First-principles data

| compound | symmetry | case | functional | remark | result | expt. |
|---|---|---|---|---|---|---|
| Zr2LaCsO6 | Pmc2_1 | temperature: 300 | r2SCAN | - | lattice thermal conductivity along the most conductive direction at 300 K (BTE, r2SCAN) 2.60 W/mK; isotope-pure κph at T = 300 K, averaged over directions (BTE, r2SCAN) 2.18 W/mK; four-phonon scattering fraction for heat-carrying modes at 300 K from the Boltzmann transport equation with r2SCAN 13 %; phonon mean-free-path at a normalised accumulated thermal conductivity of 0.5 at 300 K (Peierls–Boltzmann equation, r²SCAN) 6.4 nm | - |
| NiScSi3 | Cmmm | - | r2SCAN+rVV10 | - | average volume per atom 15.0 Å^3/atom | - |
| HfCdF6 | R-3 | - | r2SCAN | - | high-frequency dielectric constant ε∞ 2.11; minimum optical phonon frequency at q = 0 70 cm⁻¹; highest Γ-point phonon frequency including LO–TO splitting 640 cm⁻¹ | - |
| TiBe3N3 | P-6m2 | - | r2SCAN+rVV10 | the magnetic order is undecided | site magnetic moment (max.) 0.55 Bohr magnetons; Js 0.21 T; magnitude of the spin polarisation P at the Fermi energy 58 %; E(lowest non-FM order) − E(FM) 1 meV per magnetic atom | - |
| ThGeO4 | F-43m | spin-restricted | r2SCAN | - | average volume per atom 30.7 Å^3/atom | ThGeO4 (I41/amd): volume 14.24 Å³/atom (diffraction) |
| Ni3Rb2S4 | Fmmm | - | r2SCAN+rVV10 | - | D_calc 4.06 g/cm³; ΔE vs. competing phases -79 meV atom⁻¹; atomisation energy per atom 4.07 eV atom⁻¹ | - |
| PaCuCl6 | R3 | - | r2SCAN, of the electrons alone, at long wavelengths | - | optical refractive index 2.051; Δn 0.477 | - |
| Cs2Ca2W3O12 | P213 | - | HSE06 | - | calculated energy band gap 6.25 eV | - |
| Ni2SrGe | P6_3/mmc | - | r2SCAN | - | mean absorption cross section per unit volume of a small sphere in water at wavelengths from 700 to 1350 nm 6.8 μm² per μm³; mean absorption cross section per unit volume of a small sphere in water at wavelengths from 400 to 700 nm 28.0 μm² per μm³ | - |
| ThGeTe4 | Cmc21 | - | HSE06 | - | calculated direct band gap 1.25 eV | - |
| AuRbTe | Pmma | - | HSE06 | - | calculated energy band gap 1.52 eV | - |
| GaLaGeI | R-3m | - | r2SCAN+D4 | - | net magnetization 0.00 μB/atom | - |
| ZnCs2H4 | Pnma | - | r2SCAN+rVV10 | - | average volume per atom 20.6 Å^3/atom | - |
| Hf2C | P-3m1 | - | r2SCAN | - | net magnetization 0.00 μB/atom | - |
| akimotoite (MgSiO3) | - | - | r2SCAN | without LO-TO splitting | ω_max(Γ) 797 cm⁻¹ | highest zone-centre phonon 802 cm⁻¹ (powder, 293 K, Raman spectroscopy) |
| Ag3K3As2 | R-3m | - | r2SCAN+rVV10 | - | average volume per atom 26.9 Å^3/atom | volume 27.64 Å³/atom (diffraction) |
| M'-fergusonite TaHoO4 (11-1) | - | - | r2SCAN | - | surface energy per unit area 1.01 J m⁻² | - |
| Nb2Sn3CdBa6O18 | I4/m | - | r2SCAN | - | D_calc 6.78 g/cm³; ΔE vs. competing phases 21 meV atom⁻¹; atomisation energy per atom 5.60 eV atom⁻¹ | - |
| LiLuC | Pnma | - | r2SCAN+D4 with independent particles and r2SCAN+D4's gap, where absorption reaches 1 per μm | by direct transitions alone, 0.19 eV above the indirect gap | absorption onset (α = 1 μm⁻¹) 1.01 eV | - |
| AlNaSiTe4 | I-4 | - | r2SCAN+rVV10 | - | average volume per atom 32.9 Å^3/atom | - |
| CsNO2 | Amm2 | - | r2SCAN+rVV10 | - | D_calc 3.72 g/cm³; ΔE vs. competing phases 20 meV atom⁻¹; atomisation energy per atom 3.85 eV atom⁻¹ | CsNO2 (cubic, Pm-3m): density 3.5 g/cm³ |
| CF5Cl | Pm | - | HSE06 | - | calculated energy band gap 4.46 eV | - |
| AlBiCa2O6 | R-3 | - | HSE06 | - | calculated direct band gap 3.44 eV; D_calc 5.84 g/cm³; ΔE vs. competing phases 55 meV atom⁻¹ | - |
| BiLaHI2 | R-3m | - | r2SCAN | - | net magnetization 0.00 μB/atom | - |